First-principles data

When LaMgAg in I4/mmm is calculated with PET-MAD-S 1.6 (machine-learned potential) (remark: doubtful: it relaxed to a cell whose proportions differ from the given one's by over 8%), the cell volume per atom is 26.0 Å3/atom. We ran SCAN+rVV10 on RbNa2TaSe4 in I-42m and found that its cell volume per atom is 30.7 Å3/atom. We ran HSE06 on Ta3Te4 in P6_3/m and found that its cell volume per atom is 25.7 Å3/atom. We ran PBEsol on NiAuSn in I4/mmm (-1.5% uniaxial strain along [100]) and found that its cell volume per atom is 16.9 Å3/atom. When Ag7Al in Fm-3m is calculated with EAM (force field), the cell volume per atom is 17.0 Å3/atom. We ran PBEsol on CoSn2 in Fm-3m and found that its cell volume per atom is 19.1 Å3/atom. In experiments on CoSn2 (I4/mcm), the volume is 18.42 Å³/atom (diffraction). When Sr2ZnBi2 in Cmc2_1 is calculated with r2SCAN, the cell volume per atom is 34.1 Å3/atom. When NaLaS2 in R-3m is calculated with PBEsol, the cell volume per atom is 24.8 Å3/atom. When La3Sn in Pm-3m is calculated with PET-OMAD-S (machine-learned potential), the cell volume per atom is 30.2 Å3/atom. In the lab, it shows a volume of 33.65 Å³/atom (diffraction). When ScNbFe4 in F-43m is calculated with PBEsol, the cell volume per atom is 13.0 Å3/atom. We ran PBEsol on B4 MgSe and found that its cell volume per atom is 26.2 Å3/atom. When Cd2Zn3S4Se in I-4m2 is calculated with r2SCAN+D4, the cell volume per atom is 22.1 Å3/atom. We ran PBEsol+D3 on RbLiTeCl6 in P312 (remark: doubtful: it relaxed to a cell whose proportions differ from the given one's by over 8%) and found that its cell volume per atom is 28.4 Å3/atom. We ran r2SCAN on ZnMg2 in I4/mcm and found that its cell volume per atom is 19.4 Å3/atom. We ran PBEsol on Ba2Lu2O5 in P4/mmm (+1.5% biaxial strain in the (001) plane) and found that its cell volume per atom is 17.1 Å3/atom. When TiSe in P63/mmc is calculated with PET-OMAD-S (machine-learned potential), the cell volume per atom is 16.5 Å3/atom. In the lab, TiSe (P63/mmc) shows a volume of 17.06 Å³/atom (diffraction). When V2Ag5Au3 in Amm2 is calculated with SevenNet-0 (machine-learned potential) (remark: doubtful: it relaxed to a cell whose proportions differ from the given one's by over 8%), the cell volume per atom is 17.0 Å3/atom. When CsRb3AuICl2 in Pm is calculated with PBEsol+D3(BJ), the cell volume per atom is 38.6 Å3/atom. When Na4OBrI in I4mm is calculated with LDA, the cell volume per atom is 21.6 Å3/atom. We ran r2SCAN+D3(BJ) on Re2MoS5Se in Cm and found that its cell volume per atom is 18.3 Å3/atom. We ran r2SCAN+rVV10 on Zr2FeGe in P2_1/m and found that its cell volume per atom is 17.7 Å3/atom. We ran MACE-MPA-0 (machine-learned potential) on Li3Nb3Fe2OsSn3 in Imm2 and found that its cell volume per atom is 14.8 Å3/atom. When Ga3BP4 in P-4m2 is calculated with r2SCAN+D3(BJ), the cell volume per atom is 17.7 Å3/atom. When In5Sb3Te3 in Pmm2 is calculated with r2SCAN, the cell volume per atom is 36.7 Å3/atom.